* TiMoTe4 (space group #187), (0001) in-plane biaxial strain of +1.5%: DFT (LDA) theoretical band-gap energy 0.00 eV
* HfZrN (space group #65): MACE-MPA-0 (machine-learned potential) (remark: without LO-TO splitting) highest optical phonon frequency at Γ 477 cm-1
* ZrCl4 (space group #13), uniaxial strain ∥ [100]: -2%: optB88-vdW strain energy 0.796 meV per atom, uniaxial stress σ (positive in tension) -0.474 GPa
* W2Mo2S7Se (space group #6), -1.5% biaxial (001) strain at constant perpendicular cell length: PBE+D3(BJ) (remark: doubtful: the k-points may have missed a band edge, or a crossing of bands) m_e* 0.53 m₀
* TiHfO4 (space group #51): HSEsol theoretical band-gap energy 5.32 eV [experiment: TiHfO4 (orthorhombic, Pbcn): optical gap 3.42 eV (film, annealed, indirect allowed transition, XPS Hf:Ti 0.38:0.62, optical absorption)]
* Al2SeS, two-dimensional structure, in-plane ε_xx = ε_yy = -0.75%: DFT-HSE06 (remark: doubtful) conduction band minimum below the vacuum level 3.84 eV
* In8TeS3Se4 (space group #156): PBE+D3(BJ) (remark: doubtful: the gap is so narrow that the bands may be crossed or inverted) theoretical minimum direct energy gap 0.133 eV
* Ba3ZnP2S (space group P4/mmm): PET-MAD-S 1.6 (machine-learned potential) (remark: without LO-TO splitting) highest optical phonon frequency at Γ 410 cm-1
* TiMoAlC (space group #164), pressurized to 4 GPa: DFT-PBEsol V/N 13.0 Å3/atom
* LiB (space group #194): DFT-r2SCAN unit-cell parameter a 4.017 Å, c-axis length 3.097 Å, crystal density 1.362 g/cm³, mean nearest-neighbour (NN) spacing 1.934 Å
* BAl2Sb3 (space group #156): DFT (LDA) (remark: doubtful) DOS near E_F (about ±0.2 eV) 0.034 states/eV per atom
* Ga3AlN3Sb (space group #156): PET-OMAD-S (machine-learned potential) (remark: without LO-TO splitting) highest optical phonon frequency at Γ 663 cm-1
* AgTlTeO3 (space group #45), under +1.12% shear between [100] and [010]: DFT-r2SCAN m_e* 0.57 m₀
* SrCaO2 (space group R-3m), +1.2% uniaxial strain along [0001]: DFT-PBEsol m_e* 0.54 m₀
* Cu2CdSnO4 (space group #149): DFT-PBEsol DOS near E_F (about ±0.4 eV) 0.170 states/eV per atom
* InGa3N4 (space group #6): DFT-PBEsol theoretical minimum direct energy gap 0.958 eV [experiment: InGa3N4 (alloy, P63mc): band gap 2.55 eV (film, 105 nm, 295 K, optical transmission)]
* olivine-type MgMnGeO4: PBE+U ΔH_f -2.43 eV per atom
* Pt2Pd2GeSi3 (space group #6), (001) in-plane biaxial strain of -0.8%: DFT-r2SCAN DOS near E_F (about ±0.2 eV) 0.260 states/eV per atom
* SnSi5C4Ge2 (space group #156): DFT (LDA) DOS near E_F (about ±0.4 eV) 0.169 states/eV per atom
* B1 AlN, (110) in-plane biaxial strain of -3%: GW (G0W0 from PBE) theoretical minimum direct energy gap 7.591 eV [experiment: AlN (F-43m): smallest direct gap 5.93 eV (film, spectroscopic ellipsometry)]
* body-centered cubic Mg: MACE-MPA-0 (machine-learned potential) polycrystalline shear modulus in the Voigt-Reuss-Hill approximation 11.55 GPa, VRH Young's modulus 31.53 GPa, stiffness matrix element C11 40.18 GPa, stiffness matrix element C12 38.41 GPa, stiffness matrix element C44 34.35 GPa, ν_VRH 0.365 [experiment: Mg (A3, P63/mmc): Poisson's ratio 0.291 (298 K); Mg (P63/mmc): shear modulus 16.5 GPa (298 K); Mg (hcp, P63/mmc): Young's modulus 45 GPa (298 K)]
* Pb2ZrTiO6 (space group Pmm2): SevenNet-0 (machine-learned potential) V/N 14.5 Å3/atom
* Pd3Ni5Si8 (space group #6), +3% biaxial (010) strain at constant perpendicular cell length: PW91 DOS near E_F (about ±0.4 eV) 0.328 states/eV per atom
* Mn6Zn2BN (space group P4/mmm): DFT-PBE unit-cell parameter a 3.917 Å, c-axis length 7.651 Å, crystal density 6.864 g/cm³, mean nearest-neighbour (NN) spacing 2.079 Å
* HfWN2 (space group #156): DFT-PBE crystal density 12.18 g/cm³, mean nearest-neighbour (NN) spacing 2.013 Å, unit-cell parameter a 3.173 Å, c-axis length 6.106 Å
* LaLi2GaO4 (space group #12), pressurized to 10 GPa: DFT-PBEsol m_e* 0.48 m₀
* Pb6C5Ge (space group #156), pressurized to 4.5 GPa: DFT-r2SCAN theoretical band-gap energy 0.00 eV
* Ga5AlN6 (space group #146): DFT-PBEsol unit-cell parameter a 5.488 Å, c-axis length 15.47 Å, crystal density 5.674 g/cm³, mean nearest-neighbour (NN) spacing 1.923 Å
* tetragonal GeO2, pressurized to 9 GPa: TPSS (remark: without LO-TO splitting) highest optical phonon frequency at Γ 870 cm-1 [experiment: GeO2 (rutile, P42/mnm) at ambient pressure: highest zone-centre phonon 870 cm⁻¹ (B2g Raman)]
* MgZn (space group #221), pressurized to 7.5 GPa: DFT-r2SCAN V/N 15.6 Å3/atom
* WS3 (space group #113): HSEsol theoretical minimum direct energy gap 1.894 eV
* AgPb3 (space group #194): DFT-PBEsol V/N 26.6 Å3/atom